Calculated properties

| Compound | Symmetry | Theory | Remark | Magnetic moment per atom [μB/atom] | experiment |
|---|---|---|---|---|---|
| orthorhombic VAu2 | Cmcm | MS2 | in its own antiferromagnetic order | 0.0 | - |
| hexagonal GdAgGe | P-62m | rVV10 | - | 2.3 | - |
| hematite (Fe2O3) | - | RPBE | in its own antiferromagnetic order | 0.0 | saturation moment per atom 0.002 μB (α (hematite), in a saturating field, along perpendicular to [111], weak ferromagnetic moment of canted antiferromagnet) |
| BaMn2Sb2 | I4/mmm | vdW-DF2 | in its own antiferromagnetic order | 0.0 | - |
| hexagonal Ni2Mo3O8 | P6_3mc | vdW-DF2 | - | 0.3 | - |
| cubic UN | Fm-3m | r²SCAN+D4 | in its own antiferromagnetic order | 0.0 | - |
| hexagonal Fe2P | P-62m | vdW-DF2 | - | 1.0 | saturation moment per atom 0.9567 μB (hexagonal Fe2P type, magnetisation) |
| cubic KMnF3 | - | PBEsol | in its own antiferromagnetic order | 0.0 | - |
| Heusler Pd2TiSn | - | PBEsol | - | 0.0 | - |
| monoclinic MoF5 | C2/m | MS2 | - | 0.0 | - |
| cubic MnPd | Pm-3m | optB86b-vdW | in its own antiferromagnetic order | 0.0 | - |
| tetragonal Fe2B | I4/mcm | optB88-vdW | - | 1.2 | saturation moment per atom 1.28 μB (Al2Cu type, bulk magnetic measurements) |
| cubic perovskite RbMnF3 | - | r²SCAN0 | in its own antiferromagnetic order | 0.0 | - |
| α-Gd | - | optB86b-vdW | in its own antiferromagnetic order | 0.0 | saturation moment per atom 7.63 μB (low-temperature saturation magnetization) |
| D022 VAl3 | I4/mmm | revPBE+D3 | - | 0.0 | - |
| rhombohedral Ni3TeO6 | R3 | optB86b-vdW | - | 0.2 | - |
| trigonal TiBr2 | P-3m1 | RPBE | it relaxed far from the starting structure; in its own antiferromagnetic order | 0.0 | - |
| Mn5Si3O12 garnet | - | r²SCAN0 | - | 1.1 | - |
| EuIn2As2 | P63/mmc | revPBE | - | 1.4 | saturation moment per atom 1.4 μB (hexagonal, single crystal, in a saturating field, 5 K, SQUID magnetisation) |
| tetragonal CuFeS2 | I-42d | rVV10 | in its own antiferromagnetic order | 0.0 | - |
| B2 LuIr | - | r²SCANh | - | 0.1 | - |
| hexagonal VCo3 | P6_3/mmc | BEEF-vdW | - | 0.5 | - |
| spinel CoCr2O4 | Fd-3m | PBEsol | - | 0.0 | saturation moment per atom 0.0257 μB (spinel, 0 K) |
| hexagonal Fe2Mo3O8 | P6_3mc | revPBE+D3 | D3 may have made this false | 0.6 | - |
| 1T-NiTe2 | P-3m1 | LDA | - | 0.0 | - |
| schreibersite (Fe3P) | - | BLYP | - | 1.5 | saturation moment per atom 1.38 μB |
| FeAl | Pm-3m | B3LYP | in its own antiferromagnetic order | 0.0 | - |
| trigonal Mn2ZnAs2 | P-3m1 | PBEsol | in its own antiferromagnetic order | 0.0 | - |
| monoclinic Fe4Al13 | - | MS2 | - | 0.1 | - |
| spinel CdCr2O4 | Fd-3m | r²SCAN+D3 | in its own antiferromagnetic order | 0.0 | - |
| U3Si | I4/mcm | vdW-DF3-opt2 | - | 0.0 | - |
| YbAgGe | P-62m | rVV10 | - | 0.0 | - |